Computed values

PbVOF4 (Fdd2) by PBE+U -> lattice parameter a 8.373 Å, cell length b 27.29 Å, unit-cell edge length c 7.422 Å
ordered Hf0.6Ti0.4Se1.2Te0.8 (P3m1) by SCAN -> average DOS within approximately ±0.4 eV of the Fermi level 0.240 states/eV per atom
TaVO5 (I4mm) by PBEsol (remark: doubtful) -> formation energy per atom -2.45 eV/atom
ordered In0.75Ga0.25Te0.25Se0.75 (P3m1), pressure: 2 GPa by PBE+D3(BJ) (remark: doubtful: the gap is so narrow that the bands may be crossed or inverted) -> calculated Eg (direct) 0.095 eV
Sb2RuCoO6 (P4mm), at 4 GPa by rev-vdW-DF2 -> V/N 11.6 A^3/atom
FeCl2 (iron dichloride) (R-3m), ε_biax = +0.75% in the (0001) plane by vdW-DF2 -> net magnetic moment μ 1.33 μB per atom [observed: unstrained FeCl2 (R-3m): saturation moment per atom = 1.467 μB (single crystal, in a saturating field, 4.2 K, saturation magnetisation above the metamagnetic transition)]
cubic perovskite strontium titanium oxide, uniaxially strained by +1% along [111] by rev-vdW-DF2 (remark: doubtful) -> lowest zone-center optical phonon frequency (negative if imaginary) -134.9 cm⁻¹
GeHf5N8 (Pm) by PBE (remark: doubtful) -> electron effective mass 0.45 m₀